Simulation summary

CoFe in Amm2, +1.2% biaxial strain in the (100) plane; DFT-PBEsol; cell volume per atom 11 Å^3/atom [measured: unstrained CoFe (Pm-3m): volume 11.66 Å³/atom (diffraction)]
GeTi2SnO6 in Fm-3m, #225; SevenNet-l3i5 (machine-learned potential); incompressibility 194 GPa
Co2AgCu in Cm, #8; BLYP (remark: doubtful: it includes the strain energy of another functional's geometry); E_f 0.4 eV per atom
Li2TaNbO6 in R3, #146, (0001) plane strained biaxially by -0.8%; mBJ; calculated smallest valence-to-conduction band gap at the same k-point 4.496 eV
ordered W0.5Mo0.5S2 in P-6m2, #187, uniaxial strain ε = -2% along [11-20]; GFN1-xTB (tight binding) (remark: doubtful: it relaxed to a cell whose proportions differ from the given one's by over 8%); mh* (harmonic average over directions) 0.765 m_0; E(ε) − E(0) 3.845 meV atom⁻¹; uniaxial stress (tension positive) -3.639 GPa
SnSiGe in Cm, #8, (100) biaxial strain, ε∥ = +1.6%, ε⊥ = 0; DFT-PBE; lowest ω_opt(Γ) (< 0 if imaginary) 61.73 cm^-1
TiCrC2 in R-3m, -0.75% biaxial strain in the (11-20) plane; DFT-PBEsol; cell volume per atom 9 Å^3/atom
Ru4Co3 in R3, #146, at 10 GPa; DFT-PBE; mean density of states in a window of roughly ±0.2 eV centred on EF 1.306 states/eV per atom
CaMg2Bi2 in P-3m1, #164, (0001) biaxial strain, ε∥ = +1%, ε⊥ = 0; PBE+D3(BJ); lowest ω_opt(Γ) (< 0 if imaginary) 60.88 cm^-1
indium mononitride (InN) in F-43m, #216; PET-OMAD-S+D3(BJ) (machine-learned potential); cell volume per atom 15 Å^3/atom [measured: InN (P63mc): volume 15.39 Å³/atom (diffraction)]
VZr in Pm-3m, #221, uniaxial strain ε = -1.2% along [001]; PBE+rVV10L; calculated band gap 0.0 eV
In6Sb5N in P31m, #157; MACE-MPA-0 (machine-learned potential); elastic stiffness c44 19.00 GPa; Poisson's ratio (Hill) 0.321; longitudinal wave velocity of the polycrystalline aggregate 3.581 km s⁻¹; speed of sound (shear waves, polycrystal) 1.840 km s⁻¹; Debye temperature derived from elastic moduli 194.4 K
Ga2AlAs3 in P3m1, #156, (0001) plane strained biaxially by +2.4%; GFN1-xTB (tight binding); lowest ω_opt(Γ) (< 0 if imaginary) 45.11 cm^-1
dimagnesium silicate (Mg2SiO4) in Pbam, #55; HSE06@PBE; calculated band gap 6.5 eV [measured: Mg2SiO4 (forsterite, olivine, Pnma): band gap 8.8 eV (approximate)]
zinc-blende Si0.5Ge0.5, at 6 GPa; GW (G0W0 from PBE); calculated band gap 0.9 eV [measured: Si0.5Ge0.5 (alloy, amorphous): optical gap 1.45 eV (film, hydrogenated a-Si,Ge:H, about 50 at.% Ge, glow discharge, Tauc plot)]
C11b niobium disilicide; PET-MAD-S 1.6 (machine-learned potential); lowest ω_opt(Γ) (< 0 if imaginary) 272.3 cm^-1
TiO2-II in Pbcn; DFT (LDA); calculated band gap 2.6 eV [measured: TiO2 (Pbcn): optical gap 3.18 eV (nanostructure, roughly, taken as an indirect gap, at an unstated temperature, by EELS and diffuse reflectance, on a nanocrystalline powder)]
In2NSb in P-4m2, #115; DFT-PBEsol (remark: doubtful); mean density of states in a window of roughly ±0.2 eV centred on EF 0.425 states/eV per atom; Fermi-surface average of vF 5.468 10⁵ m/s
Cs2AuBiBr6 in P4/mmm; DFT-r2SCAN (remark: doubtful); mean density of states in a window of roughly ±0.2 eV centred on EF 0.141 states/eV per atom
ordered Cd0.75Zn0.25Te in Cm, #8; HSE06@PBE; calculated band gap 1.4 eV
KNaBiNbO6 in Pmmm, #47; SevenNet-l3i5 (machine-learned potential) (remark: without LO-TO splitting); highest optical phonon frequency at Γ 751 cm^-1
AlBN2 in R3m, #160, at 2.5 GPa; rev-vdW-DF2; cell volume per atom 8 Å^3/atom
platinum(IV) selenide (PtSe2) in Pa-3, #205, at 3 GPa; DFT-r2SCAN; mean density of states in a window of roughly ±0.4 eV centred on EF 0.566 states/eV per atom
TlGaBi2 in P4/mmm; DFT (LDA); mean density of states in a window of roughly ±0.2 eV centred on EF 0.483 states/eV per atom